Crystal	Symmetry	Case	Theory	Remark	Result	lab value
cubic BaSnO3	Pm-3m	-0.5% uniaxial strain along [111]	vdW-DF2	-	average volume per atom 15.8 Å^3/atom	unstrained BaSnO3 (Pm-3m): volume = 13.87 Å³/atom (diffraction)
Hf$_3$ZrSe$_8$	C2/m	under biaxial strain of +1% in the (100) plane	GGA-PBE	-	calculated minimum direct band gap 0.639 eV	-
NiAg$_3$Al$_3$	Cm	-	GGA-PBEsol	-	D$_{calc}$ 7.389 g cm⁻³; mean NN distance 2.552 angstrom; a-axis length 10.47 angstrom; unit-cell edge length b 2.949 angstrom; lattice constant c 6.861 angstrom; angle between the a and c axes of the conventional cell 100.5 degrees	-
GaAlSb$_2$	Cm	Cm atomic arrangement with 39% mixed pairs	r²SCAN	-	D$_{calc}$ 4.834 g cm⁻³; mean NN distance 2.664 angstrom; a-axis length 14.44 angstrom; unit-cell edge length b 4.361 angstrom; lattice constant c 12.31 angstrom; angle between the a and c axes of the conventional cell 115.2 degrees	-
InAlPAs	Pmm2	-	GGA-PBE	-	D$_{calc}$ 4.141 g cm⁻³; mean NN distance 2.476 angstrom; a-axis length 4.106 angstrom; unit-cell edge length b 4.136 angstrom; lattice constant c 5.849 angstrom; ⟨d$_{NN}$⟩ (Al site, 4-fold coordination) 2.453 angstrom	-
filled skutterudite LaFe$_4$P$_{12}$	-	-	GGA-PBEsol	-	average volume per atom 13.6 Å^3/atom	volume = 14.13 Å³/atom (diffraction)
PbS	F$\bar{4}$3m	-	DFT-LDA	-	average volume per atom 34.0 Å^3/atom	PbS (Fm-3m): volume = 25.91 Å³/atom (150 K, diffraction)
PdNi$_2$ZnSb$_4$	P2/m	under biaxial strain of -3% in the (100) plane	GGA-PBE	-	longest center-to-vertex distance in the Zn coordination polyhedron 2.830 angstrom; strain component in the direction normal to (100) 3.090 %	-
MoSSe	P$\bar{3}$m1	-	r²SCAN	doubtful: it includes the strain energy of another functional's geometry	E$_{form}$ -0.84 eV atom⁻¹	-
zinc-blende GaSb	F-43m	-1.5% biaxial strain in the (111) plane	CHGNet 0.3.0+D3(BJ) (machine-learned potential)	-	strain-induced change in total energy 0.429 meV atom⁻¹; mean in-plane normal stress in the tension-positive convention -0.340 GPa	-
CsPbCl3	Pm-3m	on the lattice of CsPbBr3	GGA-PBE	without LO-TO splitting	top zone-centre optical mode 69 cm⁻¹	-
4H-SiC	P63mc	-1.5% biaxial strain in the (0001) plane	GFN1-xTB (tight binding)	-	average electron effective mass 0.53 m₀	unstrained SiC (4H, P63mc): electron mass = 0.36 m_e (300 K)
BaCuF$_4$	Cmc2$_1$	-1% uniaxial deformation along [001]	PET-OMAD-S (machine-learned potential)	-	strain-induced change in total energy 0.257 meV atom⁻¹; stress along the uniaxial loading direction (positive for tension) -0.600 GPa	-
B3 ZnO	-	-	vdW-DF-C09	-	shear modulus (VRH average) 25.83 GPa; Hill-averaged Young's modulus 73.40 GPa; elastic modulus C$_{11}$ 164.8 GPa; elastic modulus C$_{12}$ 149.4 GPa; elastic modulus C$_{44}$ 54.52 GPa	ZnO (P63mc): Young's modulus = 123.5 GPa (ceramic, pore-free); ZnO (hexagonal, P63mc): shear modulus = 45 GPa (293 K, polycrystal average from single-crystal data)
ZrVN$_2$	R$\bar{3}$m	pressure: 8 GPa	r²SCAN	-	a-axis length 3.091 angstrom; lattice constant c 14.64 angstrom; D$_{calc}$ 6.999 g cm⁻³; mean NN distance 2.138 angstrom; minimum distance from V to its nearest neighbors 2.112 angstrom; longest center-to-vertex distance in the V coordination polyhedron 2.112 angstrom	-
Cu$_2$NiTe$_3$	P$\bar{6}$m2	-	GGA-PBE	-	magnetic moment 0.04 μB/atom	-
Sr$_2$AlTaO$_6$	P4/mmm	under biaxial strain of -2% in the (001) plane	GGA-PBEsol	-	strain-induced change in total energy 13.46 meV atom⁻¹; mean in-plane normal stress in the tension-positive convention -9.040 GPa	-
AgPd$_2$AuGe$_2$	P3m1	-	DFT-LDA	doubtful: it includes the strain energy of another functional's geometry	E$_{form}$ -0.12 eV atom⁻¹	-
HgZnSSe	R3m	-	GGA-PBE	-	B$_0$ 53 GPa	-
half-Heusler ScAuSn	F$\bar{4}$3m	+3% uniaxial deformation along [001]	RPBE	without LO-TO splitting	top zone-centre optical mode 190 cm⁻¹	-
LiCaIn$_2$	F$\bar{4}$3m	-	PET-MAD-S 1.6 (machine-learned potential)	-	min. optical phonon freq. at Γ (imag. as negative) 101.1 cm⁻¹	-
TiMo	Cmmm	-	GGA-PBE	-	longest center-to-vertex distance in the Ti coordination polyhedron 3.178 angstrom	-
AgCuCd	Imma	-0.75% uniaxial deformation along [001]	GGA-PBEsol	-	density of states N(E) averaged over approximately E$_F$ ± 0.2 eV 0.343 states/eV per atom; strain-induced change in total energy 0.153 meV atom⁻¹; stress along the uniaxial loading direction (positive for tension) -0.360 GPa	-
ZrGeSi2O8	Pm	-	GGA-PBEsol	-	⟨d$_{NN}$⟩ (Zr site, 6-fold coordination) 2.054 angstrom	-
Hf$_5$Al$_2$C$_3$	R$\bar{3}$m	-	GGA-PBEsol	-	average volume per atom 15.5 Å^3/atom	-
anatase TiO2	I41/amd	+1.5% shear strain between [110] and [001]	GGA-PBEsol	-	strain-induced change in total energy 0.366 meV atom⁻¹; τ 0.680 GPa	-
LaBiFe$_2$O$_6$	R32	spin-paired calculation	GGA-PBE	-	calculated band gap 0.00 eV	LaBiFe2O6 (orthorhombic perovskite, Pnma): band gap = 2.17 eV (ceramic, UV-Vis-NIR diffuse reflectance)
Li2TaSbO6	R-3	-	HSE06@PBE	-	calculated band gap 4.73 eV	-
Ge$_2$CdZnO$_4$	Cm	-	r²SCAN	-	m$_h$* (harmonic average over directions) 0.961 m₀	-
TiSnO$_4$	Pnc2	-	PET-MAD-S 1.6 (machine-learned potential)	-	average volume per atom 11.1 Å^3/atom	-
CuZr	Pm-3m	+3% biaxial strain in the (111) plane, other dimensions held	DFT-LDA	-	min. optical phonon freq. at Γ (imag. as negative) 132.5 cm⁻¹	-
Ag$_2$PbGeTe$_4$	Ama2	-	GGA-PBEsol	doubtful: the gap is so narrow that the bands may be inverted	average electron effective mass 0.28 m₀	-